Cu2VSeO3 [Cm] by r2SCAN+D3(BJ) -> onset energy of strong light absorption (abs. coeff. 10/μm) 0.421 eV, R at 589 nm 29.24 %, 589 nm refractive index 2.902, imaginary part of the refractive index at 589 nm 1.086, 193 nm refractive index 1.780, imaginary part of the refractive index at 193 nm 0.919
PtCuAl2 [Imm2] by PBEsol -> mass per unit volume 9.248 g cm⁻³, mean nearest-neighbor separation 2.582 Å, cell parameter a 2.874 Å, length of lattice vector b 8.025 Å, c-axis lattice parameter 4.868 Å, ⟨d⟩ from the Pt site to its 12 NNs 2.716 Å
Sr3Ga2As4 [C2/c] by HSE06 -> calculated bandgap energy 1.4 eV
ordered Mg0.25Zn0.75Se0.5Te0.5 [Cmm2] by HSE06+BSE -> median energy of optical transitions 4.811 eV
KBaHgBi [F-43m] by PBEsol -> bulk modulus K 24 GPa
Mg2LaAs2 [P-3m1], +4.5% biaxial strain in the (0001) plane by r2SCAN -> cell parameter a 4.567 Å, c-axis lattice parameter 7.013 Å, mass per unit volume 4.421 g cm⁻³, mean nearest-neighbor separation 2.777 Å, shortest La–neighbor distance in the first coordination shell 3.198 Å, distance from La to its farthest first-shell neighbor 3.198 Å
CrCdO6I [P-31m] by PBEsol -> volume per atom 12 A^3/atom
Sr2Nb2O7 [Cmc21], -4.5% biaxial strain in the (001) plane by DD-RSH-CAM -> calculated minimum direct energy gap 6.223 eV; vs experiment: unstrained Sr2Nb2O7 (layered perovskite, Cmc21): band gap 3.87 eV (powder, UV-vis diffuse reflectance spectroscopy)
ZnIn2GeAs4 [I-42m] by r2SCAN (remark: doubtful: differences from other cells or methods may come from unequal k-meshes, smearings or other settings) -> bulk modulus K 64 GPa
LiCd2InSe4 [I-42m], +1.5% biaxial strain in the (001) plane by PBEsol -> electron effective mass m* 0.13 m0
MnFeGe [Pmmn], at 8 GPa by PBEsol -> mean density of states in a window of roughly ±0.2 eV centred on E_F 0.626 states/eV per atom, DOS spin polarization near E_F -30.35 %, maximum spin magnetic moment on a single atom 2.577 μB
C7H4F2Se [P2_1/m] by r2SCAN+D3(BJ) (remark: doubtful) -> hole conductivity effective mass (directional harmonic mean) 6.238 m0
Sc3HfCo4 [Pmmm] by r2SCAN (remark: doubtful: it includes the strain energy of another functional's geometry) -> formation energy -0.4 eV atom⁻¹
ordered MoReS3.5Se0.5 [P3m1] by HSE12s+SOC -> calculated bandgap energy 0.0 eV
ordered La2Ni2GeAs0.5P0.5 [Imm2], +2.4% uniaxial strain along [010] by r2SCAN -> calculated bandgap energy 0.0 eV
hexagonal WN [P-6m2], +4.5% uniaxial strain along [0001] by r2SCAN-L -> volume per atom 11 A^3/atom; vs experiment: unstrained WN (P-6m2): volume 10.23 Å³/atom (diffraction)
Rh3Ni3Cu2Al8 [P4/mmm] by HSE06 -> mean density of states in a window of roughly ±0.4 eV centred on E_F 0.275 states/eV per atom
Mg2Si2SbPAs2 [C2], on the lattice of Cd2Si2SbPAs2 by HSE06 -> calculated minimum direct energy gap 1.678 eV
Sc3CoZn2 [P4/mmm] by PET-OMat-S (machine-learned potential) -> bulk modulus K 82 GPa
MoAs [P6_3/mmc] by LDA -> mean density of states in a window of roughly ±0.4 eV centred on E_F 0.500 states/eV per atom
Ba3Ca2Nb4O15 [P3m1] by SevenNet-0+D3(BJ) (machine-learned potential) -> formation energy -2.9 eV atom⁻¹
h-BN [P63/mmc], -3.6% uniaxial strain along [1-100] by r2SCAN+rVV10 -> hole conductivity effective mass (directional harmonic mean) 1.671 m0, E(ε) − E(0) 33.28 meV per atom, uniaxial stress (tension positive) -33.62 GPa
RbNaPo [P4/nmm] by PET-MAD-S 1.6 (machine-learned potential) -> C44 7.65 GPa, isotropic Poisson ratio (VRH) 0.272, polycrystalline longitudinal elastic wave velocity v_l 2.379 km/s, transverse sound velocity v_t of the polycrystalline aggregate 1.332 km/s, elastic-constant Debye temperature T_D 129.7 K
ZrRuCoGa [F-43m] by PET-OMat-S (machine-learned potential) -> polycrystalline longitudinal elastic wave velocity v_l 5.625 km/s, transverse sound velocity v_t of the polycrystalline aggregate 2.972 km/s, elastic-constant Debye temperature T_D 402.9 K